Calculated properties

Crystal	Symmetry	Case	measured	Method	Theoretical band gap [eV]
CrInBF₆	P1, #1	parallel (FM) spin order	-	HSE06 hybrid DFT	3.67
HfGa₂MgO₆	R3, #146	+3% [0001] uniaxial strain	-	HSE06 hybrid DFT	5.17
CrAu4	I4/m	spins up-up-down	-	HISS	0.00
ScIrCoGe	F-43m	at 15 GPa	-	optB88-vdW	0.00
TaBiBa₂O₆	Pmm2, #25	-3% [010] uniaxial strain	TaBiBa2O6 (R-3): band gap = 3.2 eV (film, 40 nm, optical absorption)	HSE06@PBE	2.99
Pt₇CoGe₄	Pm, #6	under biaxial strain of +2% in the (001) plane	-	DFT (PBEsol)	0.00
Co₃W	P-6m2, #187	-	-	r2SCAN meta-GGA	0.00
Sr₂NCl	R-3m, #166	-	-	HSE06@PBE	3.05
tiemannite (HgSe)	-	[110], [001] shear strain component = +3.6%	unstrained HgSe (F-43m): band gap = 0.0 eV (zero-gap material)	AM05	0.00
In₈Co	P-62m, #189	under biaxial strain of +1.5% in the (0001) plane, other dimensions fixed	-	MS-B86bl	0.00
TlCaNaSi	F-43m, #216	-	-	EV93	0.32
Al₃PdRh₂Hf₃	P-62m, #189	under biaxial strain of -3% in the (0001) plane, other dimensions fixed	-	LAK	0.00
NaCs₃Te₄	Immm, #71	+1.6% [001] uniaxial strain	-	HSE06 hybrid DFT	1.07
CaO	Pm-3m, #221	-	CaO (Fm-3m): band gap = 7.0 eV	DFT-LDA	2.66
CdSrSSe	R3m, #160	-	-	HSE06 hybrid DFT	2.61
MoLaSbO₆	P312, #149	-	-	HSE06 hybrid DFT	1.49